Simulation summary

Within DFT-PBEsol, a (101) film of CaCo2As2 (about 11 Å thick (on the ordered crystal's own axes)) is found to have a magnetic moment per atom of 0.0 μB/atom. orthorhombic TiPdSi2 (Pmn21) was studied in PW91, where its near-Fermi-level density of states (DOS, window half-width ≈ 0.2 eV) equals 0.411 states/eV per atom. Ni substituting for Co in Hf2CoAuSn2 (R3m) (1 in 4) was studied in DFT-PBEsol, where its a equals 4.391 Å, its lattice parameter c equals 21.52 Å, its average distance from the dopant site to its 8 nearest neighbors equals 2.637 Å and its lattice volume change on a per-atom basis equals 0.208 %. Substitutional Zn on the Si site in tetragonal cobalt disilicide (I4/mmm) (biaxial ε∥ = +1% on (001), doping level 1/16) was studied in DFT-PBEsol, where its near-Fermi-level density of states (DOS, window half-width ≈ 0.4 eV) equals 0.424 states/eV per atom. A free-standing 2D crystal of tetragonal SnCuS2 (P4mm) (3 layers thick) was studied in rev-vdW-DF2 (remark: doubtful: the k-mesh, or the interpolation on it, may be too coarse), where its near-Fermi-level density of states (DOS, window half-width ≈ 0.2 eV) equals 0.384 states/eV per atom. Within DFT-PBEsol, the (110) surface of NbP (I41md) (3.5 Å film) is found to have a WF of 4.3 eV. Neutral O in an interstitial position in rhombohedral MoSiC2 (R3m) (28-atom supercell) was studied in DFT-PBE, where its largest host-atom relaxation distance equals 0.501 Å. Substitutional N on the O site (next to 2 Mg and 2 Ti) in orthorhombic MgZrTiO5 (Amm2) (with 10% nitrogen) was studied in DFT-PBEsol (remark: doubtful: two programs disagree under PBEsol), where its maximum local spin moment equals 0.480 μB. Within DFT-PBE, orthorhombic Li2GaInO4 (C2221) is found to have a density of 4.283 g/cc, an avg. NN distance rNN of 1.919 Å, an a of 7.745 Å, a cell length b of 8.018 Å, a lattice parameter c of 6.554 Å and an average distance from In to its 4 nearest neighbors of 2.074 Å. Within rev-vdW-DF2, a neutral S monovacancy in trigonal WMoSTe3 (P3m1) (24-atom supercell, referenced to the pure elements) is found to have a formation energy E_f of 3.7 eV. trigonal ZrTiVN3(11-20) surface (P3m1) (t_film = 6.1 Å) was studied in DFT-r2SCAN, where its surface energy σ equals 2.5 J m-2. A free-standing 2D crystal of trigonal PtPI (P3m1) (4 layers thick) was studied in DFT (LDA) (remark: doubtful), where its WF equals 4.4 eV. Within PET-OMAD-S (machine-learned potential), rhombohedral magnesium metal(0001) surface (R-3m) (t_film = 13.1 Å) is found to have a surface energy σ of 0.6 J m-2. As measured, Mg (P63/mmc) has a mean surface energy of 0.79 J/m². Substitutional Bi on the Ti site in LiNbO3-type manganese(II) titanate (1/8 substitution) was studied in DFT (LDA), where its M_tot per cell equals 1 μB and its maximum local spin moment equals 4.478 μB. Within HSE06@PBE, a neutral Te antisite on the Zn site (site 2 of 2) in rhombohedral ordered Mg0.5Zn0.5Te (R3m) (32-atom supercell) is found to have a theoretical widest band gap in the vicinity of the Fermi level of 1.112 eV and a theoretical energy of the lowest unoccupied state relative to the highest occupied state of 1.112 eV. Within DFT-PBE, hexagonal ScAuGe (P63mc) is found to have an a of 4.365 Å and a lattice parameter c of 6.905 Å. As measured, it has a = 4.308 Å (Guinier powder X-ray diffraction). trigonal AgCuAl(11-20) surface (P3m1) (t_film = 7.0 Å) was studied in PET-MAD-S 1.6 (machine-learned potential), where its surface energy σ equals 1.2 J m-2. monoclinic CsRbGa2S4(100) surface (C2) (t_film = 17.7 Å) was studied in DFT-PBE, where its ionization potential (IP) equals 5.1 eV. A neutral In monovacancy in rhombohedral InAlO3 (R32) (40-atom supercell, referenced to the pure elements) was studied in SevenNet-0+D3(BJ) (machine-learned potential), where its formation energy E_f equals 7.1 eV. rhombohedral TiWC2(11-20) surface (R-3m) (t_film = 7.6 Å) was studied in revPBE, where its WF equals 4.0 eV. trigonal FeMo2(11-20) surface (P-3m1) (t_film = 4.3 Å) was studied in DFT-PBEsol, where its magnetic moment per atom equals 0.7 μB/atom. tetragonal Rb3PtO2 (P42/mnm) was studied in SevenNet-0+D3(BJ) (machine-learned potential), where its cell volume per atom equals 25 Å^3/atom. Within DFT-r2SCAN, alpha-zirconium(10-10) surface (t_film = 11.0 Å) (remark: doubtful: it includes the strain energy of another functional's geometry) is found to have a surface energy σ of 1.8 J m-2. When Zr (α (hcp), P63/mmc) is measured, the mean surface energy is 1.9 J/m². Within DFT-PBEsol, a neutral Sc monovacancy in trigonal Cu2GaScO4 (P-3m1) (32-atom supercell) is found to have a M_tot per cell of 3 μB and a maximum local spin moment of 0.216 μB.